First-principles data

[r2SCAN+SOC] AlPdTe₄ (C2/m), biaxially strained by -0.8% in the (001) plane: density of states N(E) averaged over approximately EF ± 0.2 eV = 0.406 states/eV per atom
[DFT-PBEsol] InY₂La (P4/mmm) (remark: without LO-TO splitting): highest-frequency Γ mode without LO–TO splitting = 145 cm⁻¹
[vdW-DF-cx] AlZnRh₂ (Fm3̄m): density of states N(E) averaged over approximately EF ± 0.2 eV = 0.278 states/eV per atom, mean Fermi speed = 7.864 10⁵ m/s
[WC] MgGeN₂O₈ (C2/m) (remark: doubtful): harmonic average of the effective mass of holes over crystal directions = 1.896 m₀
[r2SCAN+D3(BJ)] Ti2WMoS2Se6 (Pmm2), +1% biaxial strain in the (010) plane: mean atomic volume = 21 A^3/atom
[DFT-r2SCAN] Sr₆SbAs₂Br₃ (C2/m): ΔHf = -1.8 eV per atom
[DFT-PBEsol] BaH₂ (Pnma): mean atomic volume = 17 A^3/atom; vs expt.: volume = 18.54 Å³/atom (diffraction)
[rSCAN] cubic LuH₂, [001]–[110] shear strain: +3%: density of states N(E) averaged over approximately EF ± 0.2 eV = 0.181 states/eV per atom, mean Fermi speed = 7.681 10⁵ m/s, energy difference ΔE with respect to the unstrained lattice = 2.470 meV atom⁻¹, shear stress τ = 2.555 GPa
[OFR2] AlTiIrTa (F4̄3m) (remark: not the ground state): mean atomic volume = 16 A^3/atom
[DFT-PBEsol] AlW₂C (P6₃/mmc), biaxially strained by -0.75% in the (101̄0) plane: mean atomic volume = 13 A^3/atom
[DFT-PBEsol] Ca2CuO3 (Immm), -1% uniaxial strain along [100]: mean atomic volume = 12 A^3/atom; vs expt.: unstrained Ca2CuO3 (Immm): volume = 12.56 Å³/atom (diffraction)
[mBEEF] ZnBe₂MgSe₂S₂ (P2) (remark: doubtful: the cell isn't fully relaxed): me* = 0.38 m₀
[DFT-PBEsol] Ba₂GaSi₅In₂ (Amm2): density of states N(E) averaged over approximately EF ± 0.4 eV = 0.330 states/eV per atom, enthalpy of mixing ΔH_mix from the I4mm end members BaGa₃In and BaSi₃In = 8.783 meV atom⁻¹
[AFQMC] Al2CS (I-42d): cohesive energy = 5.179 eV per atom
[DFT-PBEsol] Li₃ClI₂ (Imm2), biaxially strained by +1.5% in the (001) plane: mean atomic volume = 28 A^3/atom
[DFT-PBEsol] Y₂SrO₄ (Cmcm): ΔHf = -3.4 eV per atom
[PET-OMAD-S (machine-learned potential)] ZrSe (P4/nmm): Voigt–Reuss–Hill shear modulus = 41.66 GPa, VRH Young's modulus = 105.9 GPa, elastic tensor component C11 = 163.1 GPa, elastic tensor component C12 = 112.0 GPa, elastic tensor component C13 = 53.51 GPa, elastic tensor component C33 = 63.59 GPa
[DFT-r2SCAN] GaZn₂LiS₄ (I4̄2m), at 15 GPa: computed band gap Eg = 3.5 eV
[rSCAN] InZn₂Hf₃ (P4/mmm) (remark: doubtful: it includes the strain energy of another functional's geometry): ΔHf = -0.2 eV per atom
[rigid-ion Morse (force field)] CaAl2Ge2O8 (P-3): mean atomic volume = 13 A^3/atom
[revPBE0] Tl2TeCl2Br4 (I4/m): computed Eg^dir = 4.012 eV
[DFT-r2SCAN] Cu₂MgSiOTe₃ (Cm): ΔHf = -0.6 eV per atom
[EAM (force field)] Pd₂Ta₃ (I4/mmm): lowest optical-branch frequency at the BZ center (negative for an imaginary mode) = 88.10 cm⁻¹
[r2SCAN+D4] In3Al4P4As3 (R3m), at 1 GPa: mean atomic volume = 23 A^3/atom
[DFT-r2SCAN] chalcopyrite SnMgP₂: mean atomic volume = 25 A^3/atom
[DFT-PBEsol] InZrY (P6₃/mmc), at the lattice parameters of ScZrIn: c-axis resistivity–mean free path product = 6.346 10⁻¹⁶ Ω m²
[DFT-PBEsol] Al₄PdSi (P4/mmm): density of states N(E) averaged over approximately EF ± 0.2 eV = 0.333 states/eV per atom, Voigt–Reuss–Hill shear modulus = 25.34 GPa, VRH Young's modulus = 70.02 GPa, elastic tensor component C11 = 123.5 GPa, elastic tensor component C12 = 98.36 GPa, elastic tensor component C13 = 83.54 GPa
[r2SCAN+SOC] CuCdLa₂ (P4/mmm): density of states N(E) averaged over approximately EF ± 0.2 eV = 0.919 states/eV per atom, mean Fermi speed = 3.596 10⁵ m/s
[rev-vdW-DF2] Pb2CdI6 (P-31m) (remark: without LO-TO splitting): highest-frequency Γ mode without LO–TO splitting = 122 cm⁻¹
[DFT-r2SCAN] CoLaSi (P4/nmm): net magnetic moment μ = 0.1 μ_B/atom
[BEEF-vdW] ZnRhY (Cmcm): mean atomic volume = 19 A^3/atom
[r2SCAN+SOC] AgY₃ (P4/mmm): density of states N(E) averaged over approximately EF ± 0.4 eV = 1.350 states/eV per atom